First-principles data

## intermetallic MoMn₂Ga [Fm3̄m]
BEEF-vdW results
remark: doubtful
average volume per atom: 14.1 Å^3/atom

## potassium ruthenium iodide (K₂RuI₆) [Fm3̄m]
r²SCAN results
average volume per atom: 39.2 Å^3/atom

## scandium titanium iron oxide (ScTi₂FeO₆) [R3]
PBEsol results
average volume per atom: 10.5 Å^3/atom

## Hf3TiS8 [R-3m]
rev-vdW-DF2 results
average volume per atom: 21.8 Å^3/atom

## InGaAl10N10As2 [P1], +3% uniaxial strain along [100]
MACE-MPA-0 (machine-learned potential) results
average volume per atom: 12.9 Å^3/atom

## SrTiAs₂O₈ [C2/c]
SevenNet-0+D3(BJ) (machine-learned potential) results
average volume per atom: 14.0 Å^3/atom

## intermetallic Ti₈Fe₆IrPt [I4/mmm]
r2SCAN+rVV10 results
average volume per atom: 13.2 Å^3/atom

## Se [P42/mnm]
rev-vdW-DF2 results
remark: doubtful: the k-mesh, or the interpolation on it, may be too coarse
average volume per atom: 25.2 Å^3/atom
experimental value: Se (P21/c): volume = 30.13 Å³/atom (diffraction)

## strontium zirconium antimonide (SrZrSb) [I4/mmm]
LDA results
average volume per atom: 27.6 Å^3/atom

## ordered Hf₀.₇₅Zr₀.₂₅Sb₀.₅As₀.₅ [P6̄m2]
PET-MAD-S 1.6 (machine-learned potential) results
average volume per atom: 21.8 Å^3/atom

## KGaBiH [P3m1]
r2SCAN+D3(BJ) results
average volume per atom: 25.2 Å^3/atom

## sodium silver indium selenide (NaAgIn₂Se₄) [C2]
PET-MAD-S 1.6 (machine-learned potential) results
average volume per atom: 29.2 Å^3/atom

## barium gallium oxide (Ba₃Ga₂O₆) [I4/mmm], at a pressure of 10 GPa
SevenNet-l3i5+D3(BJ) (machine-learned potential) results
average volume per atom: 14.5 Å^3/atom

## cobalt iridium germanide (CoIr₂Ge₄) [C2/m]
SevenNet-l3i5 (machine-learned potential) results
average volume per atom: 15.8 Å^3/atom

## intermetallic Co₂NiAl [Fm3̄m]
PBEsol results
average volume per atom: 10.9 Å^3/atom

## intermetallic PtAg₂Sn₄ [C2/m]
HSE06 results
average volume per atom: 22.5 Å^3/atom

## GaB3N3As [P3m1]
r²SCAN results
average volume per atom: 9.2 Å^3/atom

## Ca₆TaSO₇ [F4̄3m]
CHGNet 0.3.0 (machine-learned potential) results
average volume per atom: 16.6 Å^3/atom

## zinc antimonide (Zn₃Sb₂) [P3̄m1]
PBEsol results
average volume per atom: 21.5 Å^3/atom

## Cu₂GeSe₃ [Cc]
PBEsol results
average volume per atom: 21.2 Å^3/atom
experimental value: volume = 21.48 Å³/atom (293 K, diffraction)

## Ag₃AsS₃Te [R3m]
MACE-MPA-0 (machine-learned potential) results
average volume per atom: 33.8 Å^3/atom

## MgCuSe2 [P-6m2]
r²SCAN results
average volume per atom: 22.2 Å^3/atom

## Ge₃Si₆C₅ [R3m], at a pressure of 2 GPa
GFN1-xTB (tight binding) results
remark: doubtful: it relaxed to a cell whose proportions differ from the given one's by over 8%
average volume per atom: 13.9 Å^3/atom

## Pb₇Si₂C₃ [Cm]
r²SCAN results
average volume per atom: 26.0 Å^3/atom